Simulation summary

With DFT-HSE06, we obtain for Na3As-type Na3Sb a calculated band gap of 1.0 eV. Experimentally, it has a band gap of 1.1 eV (α).
Calculations on ordered MoBTe0.5Se2.5 [P3m1, no. 156] with DFT-HSE06 yield a calculated band gap of 1.1 eV.
Calculations on double perovskite TaNdSr2O6 with DFT-HSE06 (remark: 4f levels left out) yield a calculated band gap of 5.3 eV.
With r2SCAN+rVV10, we obtain for AlGaY [P-6m2, no. 187] a calculated band gap of 0.0 eV.
Calculations on SnBaLi2Se4 [I-42m, no. 121] with r2SCAN+rVV10 yield a calculated band gap of 2.0 eV. Measurements on SnBaLi2Se4 (I-42m) find a band gap of 2.18 eV (powder).
With DFT-r2SCAN, we obtain for PdMgP [F-43m, no. 216] a calculated band gap of 0.0 eV.
With DD-r2SCANH with spin-orbit coupling, we obtain for RbPH2 [P21/m, no. 11] a calculated band gap of 4.4 eV.
With G0W0 with spin-orbit coupling, we obtain for CaBrCl [Pnma, no. 62] a calculated band gap of 7.2 eV.
Calculations on AuLi10N3 [Pmmm, no. 47] with DFT-HSE06 yield a calculated band gap of 0.6 eV.
Calculations on Nb5W [Cmmm] with DFT-r2SCAN yield a calculated band gap of 0.0 eV.
With DFT-r2SCAN, we obtain for Ba5O6 [Cm, no. 8] a calculated band gap of 2.5 eV.
With DFT-r2SCAN, we obtain for Sc4S5 [I4/m, no. 87] a calculated band gap of 0.0 eV.
Calculations on Sn2Cs2S5 [C2/c, no. 15] with DFT-HSE06 yield a calculated band gap of 3.0 eV.
Calculations on ZrBeSi [I41md] with DFT-r2SCAN yield a calculated band gap of 0.0 eV.
With DFT-HSE06, we obtain for Rb2GeBr6 [Fm-3m, no. 225] a calculated band gap of 1.7 eV.
Calculations on BeSiP2 [Pna21, no. 33] with DFT-HSE06 yield a calculated band gap of 1.9 eV.
With DD-r2SCANH with spin-orbit coupling, we obtain for AgBiC2O6 [R-3, no. 148] a calculated band gap of 4.8 eV.
Calculations on PdP2O6 [Pmna, no. 53] with DFT-HSE06 yield a calculated band gap of 4.0 eV.
Calculations on BeZnBr4 [I222, no. 23] with G0W0 with spin-orbit coupling yield a calculated band gap of 6.6 eV.
Calculations on SeOF2 [Pca21, no. 29] with DFT-HSE06 yield a calculated band gap of 5.6 eV.
Calculations on ZnCsCl3 [Amm2, no. 38] with DFT-HSE06 yield a calculated band gap of 5.2 eV.
Calculations on CuK2As [Cmcm, no. 63] with DD-r2SCANH with spin-orbit coupling yield a calculated band gap of 2.3 eV.
With G0W0 with spin-orbit coupling, we obtain for InMg3As3 [C2221, no. 20] a calculated band gap of 1.5 eV.
With DFT-HSE06, we obtain for Sn2Rb3O3Br [P-3m1, no. 164] a calculated band gap of 3.1 eV.
Calculations on NbLi3S4 [P-43m, no. 215] with DFT-HSE06 yield a calculated band gap of 3.3 eV.
Calculations on Th5Sb4 [P63/mcm, no. 193] with r2SCAN+rVV10 yield a calculated band gap of 0.0 eV.
Calculations on Nb3TiNa5O12 [P3, no. 143] with DFT-HSE06 yield a calculated band gap of 4.0 eV.
Calculations on SrLiAs [Pnma, no. 62] with HSE06+D3 yield a calculated band gap of 1.6 eV.
With DD-r2SCANH, we obtain for LiClF2 [C2/c, no. 15] a calculated band gap of 7.3 eV.
Calculations on CoKO2 [R-3m, no. 166] with DFT-HSE06 yield a calculated band gap of 4.1 eV.
With DFT-HSE06, we obtain for PaKO3 [Pm-3m, no. 221] a calculated band gap of 5.0 eV.
With DFT-HSE06, we obtain for cubic perovskite SnBaO3 a calculated band gap of 2.5 eV. In experiments on it, the band gap is 3.1 eV (perovskite).